Simulation summary

When InAs is calculated with DFT (LDA), the TO phonon at Γ is 215 cm⁻¹. Experimentally, InAs (F-43m) has a zone-centre TO phonon of 6.57 THz (cubic).
We ran DFT-HSE06 on CsBa<sub>2</sub>SnS<sub>4</sub>Cl (P2<sub>1</sub>/c) and found that its calculated least direct gap is 3.77 eV.
We ran revPBE+D3 on GdB<sub>6</sub> (Pm-3m) and found that its spin moment of Gd is 6.78 μB. Experiment gives it an ordered moment of 6.9 μB (for Gd, neutron diffraction).
We ran optB86b-vdW on SrSn<sub>2</sub>Se<sub>4</sub> (Fdd2) (remark: it relaxed far from the starting structure) and found that its calculated band gap is 1.1 eV.
When Pb2V2O5(SeO3)2 (P-1) (on the r2SCAN structure) is calculated with DD-r2SCANH with spin-orbit coupling, the calculated least direct gap is 4.26 eV.
We ran r2SCAN+D3 on hcp Dy (P6<sub>3</sub>/mmc) and found that its lattice constant a is 3.574 Å and its lattice constant c is 5.702 Å. Measurements on it find a = 3.591, c = 5.65 Å (hcp (α), 297 K).
When B1 RbCl is calculated with revTPSS, the calculated band gap is 5.3 eV. Measurements on RbCl (Fm-3m) find a band gap of 8.2 eV (NaCl type).
We ran DD-RSH-CAM with spin-orbit coupling on K<sub>2</sub>AgVS<sub>4</sub> (Fddd) (geometry from r2SCAN plus rVV10 nonlocal correlation) and found that its calculated band gap is 3.3 eV.
When B1 HoN is calculated with DFT-PBEsol, the volume is 14 Å³/atom. As measured, it has a volume of 14.44 Å³/atom (diffraction).
We ran MS2 on Mg2Si (Fm-3m) and found that its isotropic shear modulus is 51.1 GPa, its isotropic Young's modulus is 120 GPa, its isotropic Poisson's ratio is 0.170, its elastic constant C11 is 129 GPa, its elastic constant C12 is 26.1 GPa and its elastic constant C13 is 26.1 GPa. Experimentally, it has a shear modulus of 47.6 GPa (Voigt average from measured stiffnesses), a Young's modulus of 120 GPa (antifluorite), a Poisson's ratio of 0.18, a C11 of 121 GPa and a C12 of 22 GPa (300 K).
We ran DFT (LDA) on RbCuZrSe3 (Cmcm) and found that its volume is 23 Å³/atom.
We ran rev-vdW-DF2 on L12 Zr<sub>3</sub>Al and found that its spin moment of Zr is 0.00 μB.